[SCAN] ordered K0.5Na0.5NbO3 [Pmm2, orthorhombic]: calculated smallest direct gap = 2.493 eV
[DFT (r2SCAN)] LiBa4Ta3O12 [Im-3m, cubic]: onset of strong absorption (10 per μm) = 3.802 eV, reflectance at 589 nm = 14.82 %, refractive index at 589 nm = 2.252, extinction coefficient at 589 nm = 0.000, refractive index at 193 nm = 1.691, extinction coefficient at 193 nm = 1.204
[DFT (PBEsol)] ordered Cd0.75Mg0.25S0.25Se0.75 [P3m1, trigonal]: energy of formation = -0.8 eV/atom
[MACE-MPA-0 (machine-learned potential)] Nb2CoCu [I4/mmm, tetragonal]: volume = 15 Å³/atom
[hybrid DFT (HSE06)] CsCl-type TiAu, at 2.5 GPa: calculated band gap = 0.0 eV
[DFT (r2SCAN)] InSnO3 [P-31m], -2.4% biaxial strain in the (0001) plane: median energy of the optical transitions = 6.831 eV, energy relative to the unstrained cell = 12.21 meV/atom, mean in-plane stress, positive in tension = -4.620 GPa
[hybrid DFT (HSE06)] CaSiF6 [R-3]: lattice constant a = 5.500 Å, lattice constant c = 13.69 Å, density = 2.531 g/cm³, mean distance to the nearest neighbour = 1.764 Å; vs observed: a = 5.35, c = 13.583 Å (laboratory powder X-ray diffraction); CaSiF6 (phase not stated): density = 2.66 g/cm³ (291 K)
[r2SCAN+D3(BJ)] HfZr2SnTe8 [P2/m, monoclinic]: volume = 32 Å³/atom
[DFT (PBEsol)] Hf5Fe4Ge [P4/mmm, tetragonal]: density of states within about 0.2 eV of the Fermi level = 0.471 states/eV per atom
[DFT (LDA)] C4H10S [P1, triclinic]: mean electron mass = 0.89 m_e
[PBEsol+D3(BJ)] GaB2P3 [Imm2, orthorhombic]: mean electron mass = 0.32 m_e
[r2SCAN+D3(BJ)] C12H18Cd2Cl4N6Se2 [P-1, triclinic]: bulk modulus = 13 GPa
[DD-r2SCANH] Ba4TaNbO9 [P3c1]: calculated smallest direct gap = 6.087 eV
[DFT (PBEsol)] K2PbTa2O7 [I4/mmm, tetragonal]: volume = 14 Å³/atom
[DFT (PBEsol)] Au6Al [R-3, rhombohedral]: reflectance at 589 nm = 73.70 %, extinction coefficient at 589 nm = 3.407, extinction coefficient at 193 nm = 1.651
[hybrid DFT (HSE06)] In5AlAs2P4 [P1], +1% biaxial strain in the (010) plane, other dimensions held: mean electron mass = 0.09 m_e